Al1 In4 Sb5 in R3m by PBE => ΔE_f -0.1 eV atom⁻¹
magnesium titanate (MgTiO3) in Cm by r2SCAN+rVV10 (remark: doubtful: it includes the strain energy of another functional's geometry) => ΔE_f -3.2 eV atom⁻¹; vs experimental value: MgTiO3 (R-3): formation enthalpy -1570 kJ/mol (298 K, Kubaschewski's thermochemical tables)
gallium nitride (GaN) in P63/mmc by r2SCAN+D3(BJ) (remark: doubtful: it includes the strain energy of another functional's geometry) => ΔE_f -0.1 eV atom⁻¹; vs experimental value: GaN (P63mc): formation enthalpy -37.7 kcal/mol (standard heat of formation extracted from N2 equilibrium pressure curve, equilibrium N2 pressure)
Al1 As1 B3 N3 in P3m1 by PBE+D3(BJ) (remark: doubtful: it includes the strain energy of another functional's geometry) => ΔE_f -0.8 eV atom⁻¹
Ag1 Au2 In1 in F-43m by RPBE => ΔE_f -0.1 eV atom⁻¹
Nb1 O8 Ti3 in C2/m by r2SCAN => ΔE_f -3.2 eV atom⁻¹
HfV3N4 in Pm-3m by PBE (remark: doubtful: it includes the strain energy of another functional's geometry) => ΔE_f -1.0 eV atom⁻¹
tetragonal lead titanate by PBE => ΔE_f -2.3 eV atom⁻¹; vs experimental value: formation enthalpy -1198.7 kJ/mol (macedonite, 298.15 K)
NaH6SO6F in R3 by PBE => ΔE_f -1.1 eV atom⁻¹
Mo1 Se4 Ta1 in P-6m2 by LDA => ΔE_f -0.8 eV atom⁻¹
CuSnSb2 in R3m by PBEsol => ΔE_f 0.2 eV atom⁻¹
Ga1 In1 O6 Y2 in R3 by PBEsol => ΔE_f -2.7 eV atom⁻¹